We ran GW (G0W0 from PBEsol) on ordered LiTa₀.₅Nb₀.₅O₃ (Amm2, orthorhombic) and found that its calculated band-gap energy is 5.68 eV. In the lab, unstrained SiC (4H, P63mc) shows a band gap of 3.26 eV (300 K). When 4H-SiC (P63mc) (-2.4% uniaxial strain along [0001], other dimensions held) is calculated with HSE, the calculated band-gap energy is 3.20 eV. As measured, HfO2 (phase not stated) has a band gap of 5.5 eV. We ran HSE06@PBE on tetragonal HfO₂ and found that its calculated band-gap energy is 6.47 eV. We ran r²SCAN on ordered Zr₀.₅Ti₀.₅Si₀.₅Ge₀.₅ (Pmmm, orthorhombic) (+3% uniaxial strain along [001], other dimensions held) and found that its calculated band-gap energy is 0.00 eV. When a 2D form of ordered Hf₀.₅Zr₀.₅SSe (-2% biaxial strain in its plane) is calculated with GLLB-SC, the calculated band-gap energy is 1.08 eV. When K₂NiF₆ (potassium nickel fluoride) (Fm3̄m, cubic) is calculated with HSEsol, the calculated band-gap energy is 4.13 eV. We ran HSE06@PBE on ordered Ga₀.₅Al₀.₅As (P1, triclinic) (P1 order) and found that its calculated band-gap energy is 1.77 eV. As measured, SrSnO3 (Pnma) at ambient pressure has a band gap of 4.1 eV. We ran PBEsol0 on cubic SrSnO3 (Pm-3m) (at 8 GPa) and found that its calculated band-gap energy is 4.00 eV. We ran GGA-PBEsol on CrFeB8 (C2/m) and found that its calculated band-gap energy is 0.00 eV. When NaCl-type SnAs (at 3 GPa) is calculated with PBE+D3(BJ), the calculated band-gap energy is 0.00 eV. When Si₂GeO₆ (C2, monoclinic) (+2.25% biaxial strain in the (001) plane, other dimensions held) is calculated with GGA-PBEsol, the calculated band-gap energy is 4.43 eV. We ran AM05 on ordered PdNi₃Ge₃.₅Si₀.₅ (Pm, monoclinic) and found that its calculated band-gap energy is 0.00 eV. We ran HSE06@PBE on a 2D form of PtS₂ (platinum sulfide) and found that its calculated band-gap energy is 2.63 eV. When Zr₃GeO₈ (C2/m, monoclinic) is calculated with HSE06@PBE, the calculated band-gap energy is 3.89 eV. When VO (I4/mmm) (at 2 GPa) is calculated with GGA-PBE, the calculated band-gap energy is 0.00 eV. We ran HSE on a 2D form of ordered HfS₁.₅Se₀.₅ and found that its calculated band-gap energy is 1.77 eV. When AlB₇N₈ (Cmm2, orthorhombic) is calculated with HSE06@PBE, the calculated band-gap energy is 5.34 eV. We ran DFT-LDA on TiNi₂Sb (titanium nickel antimonide) (P6₃/mmc, hexagonal) and found that its calculated band-gap energy is 0.00 eV. Measurements on Li3Bi (Fm-3m) find a band gap of 0.7 eV (thermal gap). When the Li-Bi compound Li₃Bi (P6₃/mmc, hexagonal) is calculated with GW (G0W0 from PBE), the calculated band-gap energy is 0.89 eV. Measurements on In0.5Ga0.5N (alloy, wurtzite, P63mc) find a band gap of 1.75 eV (film, 295 K, optical absorption). When ordered In₀.₅Ga₀.₅N (P4/mmm, tetragonal) (at 10 GPa) is calculated with GGA-PBEsol, the calculated band-gap energy is 0.00 eV. When Ta₂Cr₂TiC₅ (tantalum chromium titanium carbide) (I4/mmm, tetragonal) (on the lattice of Ta2W2TiC5) is calculated with GGA-PBEsol, the calculated band-gap energy is 0.00 eV. Measurements on unstrained BN (hexagonal, P63/mmc) find a band gap of 6.4 eV (approximate). When hexagonal BN (-2% uniaxial strain along [11-20]) is calculated with GW (G0W0 from PBEsol), the calculated band-gap energy is 5.15 eV. We ran HSEsol on ordered AgInSe₀.₅Te₁.₅ (Pm, monoclinic) (Pm order with 50% unlike pairs) and found that its calculated band-gap energy is 0.00 eV. We ran r²SCAN+rVV10 on a sheet of Sn2Ge2SeTe3 (+1.6% biaxial strain in its plane) and found that its calculated band-gap energy is 0.46 eV.